According to GFN1-xTB (tight binding), MoNbS2Se2 in Pm has a volume per atom of 17.8 Å³/atom.

According to rSCAN, GeSiSn in Cm (remark: doubtful: it includes the strain energy of another functional's geometry) has an enthalpy of formation of 0.09 eV atom⁻¹.

At the SevenNet-0 (machine-learned potential) level, Fe substituting for Ni in Co3NiSi8 in I4/mmm (1 in 4) shows an energy of substitution of -0.03 eV.

At the PET-OMat-S+D3(BJ) (machine-learned potential) level, Zn2PBr in R3m (remark: without LO-TO splitting) shows a maximum zone-center phonon frequency (no LO-TO splitting) of 352 cm⁻¹.

According to DFT (PBE), Al3Ge in P63/mmc has a density of states N(E) averaged over approximately EF ± 0.4 eV of 0.450 states/eV per atom.

According to Stillinger-Weber (force field), the (11-20) surface of CdHg2Se3 in P3m1 (8.7 Å film) has an E_surf of 0.61 J/m2.

When GaN (P63mc) is measured, the volume is 11.52 Å³/atom (diffraction). According to DFT (PBE), cubic gallium(III) nitride has a volume per atom of 11.8 Å³/atom.

At the DFT (PBE) level, an atomically thin sheet of HSi3 shows a CBM depth below vacuum of 3.78 eV.

At the r2SCAN meta-GGA level, HgMnO3 in Pm-3m shows a Hill-averaged Poisson ratio of 0.309, a longitudinal sound speed in the polycrystalline material of 5.811 km/s, a S-wave velocity of the polycrystalline material of 3.053 km/s and a θD from the mean sound velocity of 462.2 K.

According to DFT (PBEsol), a neutral Pt vacancy defect (next to 6 Ni, 2 Pt and 4 Sb) in Ni3Pt3Sb2 in P-4m2 (32-atom cell) has a density of states N(E) averaged over approximately EF ± 0.4 eV of 0.782 states/eV per atom.

At the DFT (PBEsol) level, FePdSn3Pb in C2 shows a density of states N(E) averaged over approximately EF ± 0.4 eV of 0.642 states/eV per atom, a spin polarization near EF of -30.09 %, a maximum local spin moment of 1.882 μ_B and a ΔH_mix relative to FePdPb4 (I422) and FePdSn4 (I422) of 18.43 meV per atom.

According to DFT-LDA, the (0001) facet of Ga2Li3 in R-3m (13.8 Å film) (remark: doubtful: it includes the strain energy of another functional's geometry) has an E_surf of 2.12 J/m2.

According to PW91, a neutral F interstitial in Sn3GeO8 in Pmmm (24-atom cell) has a total spin magnetic moment of the cell of 1 μ_B and a maximum local spin moment of 0.422 μ_B.

According to DFT (PBEsol), the (100) facet of Au2InSn in Pmn21 (8.1 Å film) (remark: doubtful) has a density of states N(E) averaged over approximately EF ± 0.2 eV of 0.352 states/eV per atom.

At the r²SCAN+D3(BJ) level, a neutral Te vacancy defect (site 3 of 4) in aluminium telluride in R3 (30-atom cell, Al-rich) shows a ΔEf of 2.82 eV.

According to DFT (PBE), Lu2MgS4 in I41/amd has a calculated width of the largest electronic gap close to EF of 1.834 eV and a calculated gap between the highest occupied and lowest unoccupied levels of 1.834 eV.

According to DFT (PBEsol), a neutral Ga vacancy in spinel CdGa2O4 in Fd-3m (28-atom cell) has a total spin magnetic moment of the cell of 2.999 μ_B and a maximum local spin moment of 0.358 μ_B.

According to DFT (PBE), the (010) facet of CGe3Si2 in Cm (5.4 Å film) has a work function of 5.00 eV.

At the HSE06 hybrid DFT level, neutral antisite W on the Mo sublattice (site 3 of 3) in Mo3S5Se3W in P3m1 (36-atom cell) shows a calculated width of the largest electronic gap close to EF of 1.172 eV and a calculated gap between the highest occupied and lowest unoccupied levels of 1.172 eV.

At the DFT (PBE) level, AlAs4Ga2In2Sb in Cm shows a volume per atom of 27.4 Å³/atom.

According to DFT (PBE), the (110) facet of CuHf in Pm-3m (9.0 Å film) has a density of states N(E) averaged over approximately EF ± 0.2 eV of 1.174 states/eV per atom.

According to GFN1-xTB (tight binding), As substituting for Ge in Si4Ge3C in P-43m (1 in 12) has a density of states N(E) averaged over approximately EF ± 0.4 eV of 0.118 states/eV per atom.

According to DFT (PBEsol), the (101) facet of tetragonal Ba-122 (3.8 Å film) (remark: doubtful) has a density of states N(E) averaged over approximately EF ± 0.2 eV of 1.040 states/eV per atom.

At the DFT-LDA level, Pb substituting for Ga (site 3 of 3) in Mg2ScGa3O8 in Cm (1 in 6) (remark: doubtful: it includes the strain energy of another functional's geometry) shows an energy of substitution of 4.80 eV.